r2SCAN+rVV10 predicts that monoclinic KBaBiCl₆ in Pc has a magnetic moment of 0.00 μ_B/atom.

r2SCAN+U predicts that RbCoO2 in Pbca has a calculated E_gap of 1.74 eV.

r2SCAN+U gives orthorhombic Cs₂V₂HBr₅ in Amm2 a crystal density of 4.10 g cm⁻³.

r²SCAN gives monoclinic BaSb in C2/m a formation energy from the elements of -1.18 eV per atom.

r²SCAN gives Mn3Ir3Ga2B in P-62m a magnetic moment of 1.37 μ_B/atom.

PBE predicts that tetragonal LiCa₄As₂Te in I4/mcm has a mean atomic volume of 27.7 A^3/atom.

Experiment gives LiSrAlF6 (P-31c) a density of 3.45 g/cm³ (trigonal, 300 K). r²SCAN predicts that LiSrAlF6 in P-31c has a crystal density of 3.43 g cm⁻³, an energy relative to competing phases of -2 meV/atom and a cohesive energy of 5.23 eV per atom.

HSEsol gives tetragonal CaCu₄P₂ in P4₂/mnm a calculated E_gap of 0.00 eV.

HSE06 gives PbIF in R-3m a calculated E_gap of 3.20 eV.

PBE gives cubic Ba₂NiCl₆ in Fm3̄m a calculated direct gap Eg^dir of 1.37 eV.

r²SCAN gives PbMoO(BO3) in Pmc21 a magnetic moment of 0.00 μ_B/atom.

r²SCAN gives EuPt2As2 in P4/nmm a max. atomic moment of 6.78 μB, a saturation magnetization of 0.00 T, an absolute value of the spin polarization at EF of 0.0 % and a magnetic energy difference ΔE = E_other − EFM (lowest-energy other order) of -11 meV per magnetic atom.

r2SCAN+U gives tetragonal iron tetrapolyvanadate in P4/m a formation energy from the elements of -2.10 eV per atom.

r2SCAN+rVV10 gives rhombohedral RhRuF₆ in R3̄ a formation energy from the elements of -1.86 eV per atom.

In experiments on CoO(OH) (NaHF2 type, R-3m), the density is 4.92 g/cm³ (X-ray density, X-ray powder diffraction). r2SCAN+U gives orthorhombic cobalt oxyhydroxide in Pnma (no spin) a crystal density of 5.28 g cm⁻³.

r2SCAN+rVV10 gives tetragonal Sr₂MnO₃F in P4/nmm a max. atomic moment of 3.04 μB, a saturation magnetization of 0.00 T and a magnetic energy difference ΔE = E_other − EFM (lowest-energy other order) of -25.1 meV per magnetic atom.

r²SCAN gives orthorhombic HfFeP in Pnma a formation energy from the elements of -0.96 eV per atom.

r²SCAN gives tetragonal ZnCoSnSe₄ in I4̄2m a mean atomic volume of 25.2 A^3/atom.

HSE06 predicts that orthorhombic LiSiON in Iba2 has a calculated direct gap Eg^dir of 7.20 eV.

HSEsol predicts that cubic Rb₂BiCuCl₆ in Fm3̄m has a formation energy from the elements of -1.41 eV per atom.

HSE06 predicts that tetragonal Ba₂SrBN₃ in P4mm has a calculated direct gap Eg^dir of 1.35 eV.

Measurements on Rb2Sn2O3 (R-3m) find a volume of 23.07 Å³/atom (diffraction). r2SCAN+rVV10 predicts that cubic Rb₂Sn₂O₃ in I2₁3 has a mean atomic volume of 22.5 A^3/atom.

r²SCAN gives trigonal LiNi₂H₃ in P3̄m1 a magnetic moment of 0.00 μ_B/atom.

PBE predicts that rhombohedral praseodymium aluminate (remark: 4f levels left out) has a calculated direct gap Eg^dir of 4.15 eV.

r2SCAN+rVV10 gives trigonal NaAsTeO₆ in P312 a crystal density of 4.89 g cm⁻³ and a cohesive energy of 4.08 eV per atom.

r2SCAN+rVV10 predicts that trigonal LaAcCl₆ in P3̄ has a magnetic moment of 0.00 μ_B/atom.

PBE predicts that orthorhombic K₂CuNbSe₄ in Fddd has a crystal density of 3.75 g cm⁻³, an energy relative to competing phases of 8 meV/atom and a cohesive energy of 3.79 eV per atom.

r²SCAN predicts that rhombohedral Tl₂SrCr₂O₈ in R3̄m has a crystal density of 5.89 g cm⁻³, an energy relative to competing phases of 2 meV/atom and a cohesive energy of 4.75 eV per atom.

Experimentally, BaMgSi (P4/nmm) has a volume of 27.88 Å³/atom (diffraction). r²SCAN predicts that tetragonal BaMgSi in I4₁md has a mean atomic volume of 30.5 A^3/atom.

r²SCAN gives tetragonal Fe₂OI₂ in I4/mmm a calculated E_gap of 0.62 eV.

the Hubbard-I limit (on PBEsol, with multiplets scaled to measurement) gives EuFe2P2 in I4/mmm a f-ion oxidation state (Hubbard-I) of 2.

r²SCAN predicts that tetragonal GdYb₄O₄ in I4/m has a mean atomic volume of 15.7 A^3/atom.